GeZrO₃ [Pm3̄m] | GGA-PBEsol | average volume per atom 14 Å³/atom
LiV₂O₄ [P2₁/m], under uniaxial strain of -4.5% in the [001] direction | GGA-PBE | magnetic moment per atom 0.4 Bohr magnetons per atom
InGaAsSb [Pmm2], using the InGaPSb cell parameters | GGA-PBE | ⟨dNN⟩ 2.572 Å | average As-site bond length (4 nearest neighbors) 2.575 Å
GaAlP₂ [P3m1] | LDA | average volume per atom 20 Å³/atom
Ti₂Ni₂GeSi [P2₁/m], (010) biaxial strain, ε = +0.5% | SCAN | theoretical band gap Eg 0.0 eV
GaAl₂N₃ [P3m1], (112̄0) biaxial strain, ε = -1% | GGA-PBEsol | theoretical band gap Eg 2.9 eV [experiment: GaAl2N3 (alloy, P63mc): band gap 4.87 eV (film, optical transmittance and reflectance)]
Z phase (NbCrN) | LAK | N(E) within ~0.2 eV of EF 0.371 states/eV per atom
B₃NPAs [Cm], at a pressure of 10 GPa | GFN1-xTB (tight binding) | average volume per atom 10 Å³/atom
Ga3InN4 [R-3m], at 20 GPa | GGA-PBEsol | unit-cell edge length a 2.982 Å | c 29.38 Å | volumetric mass density 8.367 g/cm3 | ⟨dNN⟩ 2.092 Å
K₂S₂O₄ClF [Pm], under uniaxial strain of -1% in the [100] direction | GGA-PBEsol | maximum first-shell bond length around chlorine 2.564 Å | mean transverse normal strain 0.292 %
Al₃PAs₂ [Imm2] | PET-OMAD-S (machine-learned potential) | average volume per atom 22 Å³/atom
orthorhombic perovskite ScAlO₃, (010)-plane biaxial strain: +1.5%, cell clamped out of plane | PET-OMat-S (machine-learned potential) | E_strained − E_unstrained 6.767 meV/atom | average in-plane stress (tensile positive) 7.253 GPa